A neutral Va_W center in trigonal NbWSe2Te2 (space group P3m1) (24-atom cell, from the pure elements) was studied in PBE (remark: doubtful: it includes the strain energy of another functional's geometry), where its E_form equals 2.63 eV.

a (001)-oriented tetragonal BaO2 surface (space group I4/mmm) (10.4 Å film) was studied in LDA, where its CBM depth below vacuum equals 2.48 eV.

a (11-20)-oriented A-type Y2O3 surface (space group P-3m1) (9.2 Å film) was studied in LDA (remark: doubtful: it includes the strain energy of another functional's geometry), where its surface energy per unit area equals 1.80 J/m². As measured, Y2O3 (cubic, Ia-3) has a mean surface energy of 1.66 J/m² (surface enthalpy).

Within PBEsol, a Cu_Mg center in orthorhombic MgScB4 (space group Pmmm) (1 in 4) is found to have an a of 3.092 angstrom, a lattice constant b of 3.484 angstrom, a length of lattice vector c of 5.286 angstrom, a ⟨dNN⟩ (dopant site, 12-fold coordination) of 2.482 angstrom and a relative change in mean atomic volume of -1.562 %.

Within PBE, a neutral Va_As center (site 2 of 5) in monoclinic ordered Ga0.2Al0.8As (space group Cm) (30-atom cell) (remark: doubtful: the moment doesn't fit the electron count, so bands are partly filled on this k-mesh) is found to have a total spin moment per cell of 0.777 Bohr magnetons and a largest on-site spin moment of 0.044 Bohr magnetons.

WZ GaAs was studied in HSE06@PBE, where its calculated electronic band gap equals 0.75 eV. In experiments on GaAs (sphalerite, F-43m), the band gap is 1.42 eV (298 K).

Within PBEsol, a neutral Ga_Ge center in cubic V6GaGe (space group Pm-3) (32-atom cell) is found to have an average displacement of first-nearest-neighbor atoms away from the defect site of 0.020 angstrom and a displacement d_max of the most displaced host atom of 0.023 angstrom.

A neutral O interstitial in TaSiAs (space group P4/nmm) (24-atom cell, from the pure elements) was studied in r2SCAN (remark: doubtful: it includes the strain energy of another functional's geometry), where its E_form equals 0.09 eV.

Within rev-vdW-DF2, a sheet of r-BN (space group R3m) (2 layers) (remark: doubtful) is found to have an ionisation energy of 6.04 eV.

Within PBE, Sr4In2PN (space group Amm2) is found to have a Debye temperature from elastic wave velocities of 195.6 K.

Within PBE, a (100)-oriented orthorhombic Si2CGe surface (space group Pmn21) (10.1 Å film) is found to have an ionisation energy of 5.00 eV.

Ga2Al3InP4As2 (space group Cm) was studied in PBE+D3(BJ) (remark: doubtful: it includes the strain energy of another functional's geometry), where its mixing energy relative to GaAl2P2As and GaIn2P2As in the Cm structure equals 4.575 meV/atom.

Within LDA, a (110)-oriented orthorhombic Si2N2O surface (space group Cmc21) (9.3 Å film) is found to have an ionisation energy of 6.94 eV.

Within LDA, a sheet of AlN is found to have a mean in-plane stiffness (2D Young's modulus) of 117.2 N/m.

KTiSe2 (space group R3m) was studied in LDA, where its calculated electronic band gap equals 0.00 eV.

Within PBEsol, a neutral P-on-In antisite in CuPt-ordered InGaP2 (space group R3m) (28-atom cell) is found to have an average displacement of first-nearest-neighbor atoms away from the defect site of -0.112 angstrom and a displacement d_max of the most displaced host atom of 0.247 angstrom.

Within HSE06@PBE, a (10-10)-oriented rhombohedral LiAuF6 surface (space group R-3) (4.3 Å film) is found to have a calculated electronic band gap of 2.44 eV.

Within rev-vdW-DF2, a freestanding sheet of tetragonal LiSbO2 (space group P4mm) (4 layers) is found to have an energy of cleavage of 0.24 J/m².

monoclinic ordered Sn0.5Ge0.25Si0.25 (space group C2/m) was studied in MACE-MPA-0 (machine-learned potential), where its ΔEf equals 0.08 eV per atom.

Within HSE06, cubic ordered Zn0.5Cd0.5Ni2O4 (space group F-43m) is found to have a calculated electronic band gap of 0.00 eV.

Within LDA, a neutral Ta vacancy (site 2 of 2) in Ta3NbC4 (space group P-6m2) (32-atom cell) (remark: doubtful) is found to have a DOS within ~0.4 eV of EF of 0.310 states/eV per atom.

Ti2N2ClBr (space group R3m) was studied in PET-OMat-S+D3(BJ) (machine-learned potential), where its softest optical mode frequency at q = 0 (negative if unstable) equals 91.55 1/cm.

hexagonal MgAu2Al (space group P63/mmc) was studied in r2SCAN, where its DOS within ~0.4 eV of EF equals 0.206 states/eV per atom.

a (010)-oriented orthorhombic Ge5Si surface (space group Imm2) (6.0 Å film, hydrogen-capped) was studied in PBEsol, where its ionisation energy equals 4.67 eV.

Within LDA, a S_F center in cubic elpasolite Cs2NaYF6 (16.7% S) is found to have a total spin moment per cell of 1 Bohr magnetons and a largest on-site spin moment of 0.536 Bohr magnetons.

a (11-20)-oriented trigonal ordered CdS0.5Se0.5 surface (space group P3m1) (6.4 Å film) was studied in PBE, where its ionisation energy equals 5.94 eV.

HfSn2S6 (space group R-3) was studied in PET-OMat-S+D3(BJ) (machine-learned potential), where its Voigt–Reuss–Hill shear modulus equals 23.52 GPa, its E_VRH equals 59.26 GPa, its C11 equals 122.5 GPa, its C12 equals 38.22 GPa, its C13 equals 15.55 GPa and its C33 equals 43.08 GPa.

A neutral Ga_i center in trigonal In3Ga2AlP6 (space group P3m1) (36-atom cell, from the pure elements) was studied in PBE (remark: doubtful: it includes the strain energy of another functional's geometry), where its E_form equals 3.20 eV.

orthorhombic HInO2 (space group Pmn21) was studied in PBE (remark: doubtful: it includes the strain energy of another functional's geometry), where its ΔEf equals -1.38 eV per atom.

TiO2(B) (space group C2/m) was studied in Buckingham (force field), where its cell volume per atom equals 11.9 A^3/atom. In experiments on TiO2 (P42/mnm), the volume is 10.41 Å³/atom (diffraction).

cubic ZnO (space group F-43m) was studied in SevenNet-0 (machine-learned potential), where its incompressibility equals 129 GPa. Experimentally, ZnO (wurtzite, P63mc) has a bulk modulus of 139.4 GPa.

Within r2SCAN+D3(BJ), monoclinic ordered Hf0.4Zr0.6S2 (space group C2/m) is found to have a ΔEf of -1.89 eV per atom.